Calculated properties

Task: estimate the MACE-MPA-0 (machine-learned potential) result for potassium tantalate in Pm-3m.
Answer: volume 13.1 Å³ per atom
Experiment gives it a volume of 12.69 Å³/atom (298 K, diffraction).

Q: What does Stillinger-Weber (force field) give for Hg<sub>2</sub>CdZnS<sub>2</sub>Te<sub>2</sub> in P3m1 (periodic 1/1 multilayer)?
A: The volume is 27.8 Å³ per atom.

Task: estimate the DFT (PBE) result for Ga<sub>4</sub>P<sub>3</sub>As in Amm2.
Answer: mean electron effective mass 0.09 electron masses

Q: What does DFT (r2SCAN) give for V<sub>2</sub>MoHfO<sub>8</sub> in C222 (periodic 1/1 multilayer)?
A: The density of states within about 0.4 eV of the Fermi level is 0.389 states/eV per atom, the spin polarisation near the Fermi level is 96.62 % and the largest spin moment on one atom is 1.568 μB.

Task: estimate the DFT (r2SCAN) result for BaSrHfSnO6 in R-3m (2 + 2 superlattice) (remark: doubtful).
Answer: hole mass (harmonic mean over directions) 1.159 m_e

Task: estimate the DFT (PBEsol) result for SnTaS<sub>2</sub> in P6<sub>3</sub>/mmc.
Answer: formation energy -0.95 eV per atom

Task: estimate the r2SCAN+D3(BJ) result for a sheet of AsSbSe2Te (remark: doubtful).
Answer: electron affinity 4.63 eV

Task: estimate the DFT (r2SCAN) result for Fe2Co2NiPt in P4mm (1 + 1 superlattice).
Answer: density of states within about 0.4 eV of the Fermi level 0.903 states/eV per atom, spin polarisation near the Fermi level -67.31 % and largest spin moment on one atom 2.938 μB

Task: estimate the WC result for TiZrGe<sub>2</sub> in Pmma.
Answer: theoretical band gap 0.00 eV

Task: estimate the PBE+D3(BJ) result for an atomically thin sheet of NbOS (bilayer, 180° twist, O on top of Nb).
Answer: density of states within about 0.2 eV of the Fermi level 1.183 states/eV per atom and binding energy of the two layers 0.462 J/m²

Q: What does DFT (r2SCAN) give for WHfN<sub>2</sub> in P-3m1?
A: The density of states within about 0.4 eV of the Fermi level is 0.262 states/eV per atom.

Q: What does optB88-vdW give for a sheet of GaS?
A: The electron affinity is 4.05 eV.

Q: What does r2SCAN+rVV10 give for a sheet of InSe (two layers, turned 180°, Se over Se)?
A: The theoretical band gap is 1.68 eV.

Q: What does PBE+D3(BJ) give for an atomically thin sheet of WSSe (parallel-stacked bilayer, S on top of W)?
A: The lattice constant a is 3.218 Å, the mean distance to the nearest neighbour is 2.454 Å, the height between the outermost atoms is 9.474 Å and the spacing of the two layers' centres is 6.212 Å.

Q: What does PBE+D3(BJ) give for ZrSnSe2S2 in Pm (1 + 1 superlattice)?
A: The density is 4.971 g/cm³, the mean distance to the nearest neighbour is 2.584 Å, the lattice constant a is 5.941 Å, the lattice constant b is 3.701 Å, the lattice constant c is 6.565 Å and the β of the conventional cell is 91.42 °.

Q: What does DFT (PBEsol) give for PtSnSe<sub>2</sub>S<sub>2</sub> in Cm (periodic 1/1 multilayer)?
A: The mean electron effective mass is 0.36 electron masses.

Task: estimate the PET-MAD-S 1.6 (machine-learned potential) result for TaSnC2 in P63mc.
Answer: volume 15.1 Å³ per atom

Q: What does hybrid DFT (HSE06) give for a sheet of VTeSe?
A: The largest spin moment on one atom is 1.302 μB.

Task: estimate the DFT (PBEsol) result for Hf<sub>2</sub>SiGeO<sub>8</sub> in Cmmm (periodic 2/2 multilayer).
Answer: mean electron effective mass 0.42 electron masses

Task: estimate the GW (G₀W₀@PBE) result for Al<sub>2</sub>GaInN<sub>4</sub> in I-4 (periodic 1/1 multilayer).
Answer: theoretical band gap 3.08 eV

Q: What does optB88-vdW give for 2H-copper scandium oxide (remark: doubtful)?
A: The hole mass (harmonic mean over directions) is 1.957 m_e.

Q: What does DFT-LDA give for ZrHf<sub>3</sub>C<sub>2</sub>N<sub>2</sub> in Pm?
A: The theoretical band gap is 0.00 eV.

Task: estimate the DFT (PBEsol) result for Fe<sub>2</sub>CaSrO<sub>4</sub> in P4/mmm (periodic 2/2 multilayer).
Answer: volume 12.1 Å³ per atom

Q: What does DFT (PBEsol) give for PtNiPdFe in P4/mmm (periodic 1/1 multilayer)?
A: The density is 13.17 g/cm³, the mean distance to the nearest neighbour is 2.577 Å, the lattice constant a is 3.779 Å, the lattice constant c is 7.345 Å, the mean distance from Ni to its 12 nearest neighbours is 2.588 Å and the mean distance from Pt to its 12 nearest neighbours is 2.709 Å.